According to PBE+D3(BJ), P2S3 (C2/m) has an average nearest-neighbor distance around S (CN = 3) of 2.349 Å.
At the r2SCAN level, neutral antisite As on the P sublattice (As_{P}) (site 1 of 4) in Ga4AlP4As (Cm, No. 8) (30-atom cell) shows a calculated largest E_g near the Fermi energy of 1.792 eV and a calculated energy gap between occupied and unoccupied states of 1.792 eV.
At the PBE+D3(BJ) level, the (0001) surface of Li3Bi (P63/mmc) (12.7 Å film) shows an E_vac − E_VBM of 2.89 eV. Experimentally, Li3Bi (Fm-3m) has an ionisation energy of 3.6 eV (photoemissive threshold).
At the PBE level, a (010)-oriented surface of magnesium zinc oxide MgZnO2 (Cmmm, No. 65) (7.9 Å film) shows a work function φ of 5.07 eV.
According to PBEsol, In replacing Sn (In_{Sn}) (4-fold site) in spinel tin nitride (1 in 12) (remark: doubtful) has a total magnetic moment per cell of 1 μB.
According to r2SCAN+D3(BJ), H5As3O10 (P-1) has an average volume per atom of 9.9 Å³ per atom. Experiment gives H5As3O10 (P-1) a volume of 10.29 Å³/atom (diffraction).
At the SevenNet-0 (machine-learned potential) level, a sheet of α-GeSe (Pnma) (1 layer) (remark: doubtful: it includes the strain energy of another functional's geometry) shows a heat of formation of -0.19 eV atom⁻¹.
According to PBEsol, a (100)-oriented SiGeO4 surface (P21, No. 4) (4.4 Å film) has an electron affinity of 4.33 eV.
According to PBEsol, P substituting for C (next to 4 Si) in NbSi4C5 (Cm) (1 in 25) has a unit-cell edge length a of 5.469 Å, a unit cell dimension b of 16.07 Å, a cell length c of 3.121 Å, an average distance from the dopant site to its 4 nearest neighbors of 2.205 Å and a per-atom volume change ΔV/V_0 of 2.265 %.
At the PET-OMat-S+D3(BJ) (machine-learned potential) level, a neutral Cu monovacancy (V_{Cu}) (site 1 of 2) in Cu3BiSe2O8Cl (Pmmn, No. 59) (30-atom cell, from the pure elements) shows an E_form of 1.53 eV.
According to revPBE, a (10-10)-oriented intermetallic MgAl surface (R-3m, No. 166) (14.0 Å film) has a near-Fermi-level density of states (DOS, window half-width ≈ 0.2 eV) of 0.445 states/eV per atom.
According to PBEsol, the scandium indium nitride ScInN2 (I41/amd, No. 141) has a unit-cell edge length a of 4.576 Å and a cell length c of 9.064 Å.